Simulation summary

| Formula | Space group | System | Theory | Remark | Computed bandgap [eV] | experiment |
|---|---|---|---|---|---|---|
| SnOS | P2$_{1}$3 | (001) slab, 11.5 Å thick film | GGA-PBEsol | - | 1.01 | - |
| rocksalt ZnS | - | - | r²SCAN | doubtful: the gap is so narrow that the bands may be crossed or inverted | 0.13 | ZnS (phase not stated): band gap 3.7 eV (0 K) |
| rocksalt HfN | - | (001) slab, 9.1 Å thick film | PBE+rVV10L | - | 0.00 | bulk HfN (Fm-3m): band gap 0 eV (a metal, no gap) |
| Zn$_{2}$CdS$_{3}$ | Cmc2$_{1}$ | (100) slab, 17.8 Å thick film | HSE06@PBE | - | 3.11 | - |
| Sc$_{2}$Al$_{3}$GaN$_{6}$ | Cm | - | GGA-PBEsol | - | 1.40 | - |
| K$_{2}$BrI | P4/mmm | (110) slab, 8.9 Å thick film | WC | - | 3.57 | - |
| K$_{2}$PtS$_{2}$ | Immm | - | GGA-PBE | - | 1.21 | - |
| CaMg3Te8 | R-3 | - | PBE0@PBE | - | 2.69 | - |
| C | R$\bar{3}$m | nanosheet, number of layers: 1 | HSE | - | 0.00 | C (graphene, P6/mmm): band gap 0.0 eV (monolayer) |
| CdI2-type HfSe$_{2}$ | - | nanosheet, 4 layers thick | r2SCAN+rVV10 | - | 0.84 | HfSe2 (P-3m1): band gap 1.13 eV (n-type) |
| Zn6SSe5 | Cm | (010) surface, 18.1 Å film | HSE06@PBE | - | 2.52 | - |
| GeSiN$_{2}$O | P2$_{1}$ | (100) slab, 14.4 Å thick film | GGA-PBEsol | - | 3.01 | - |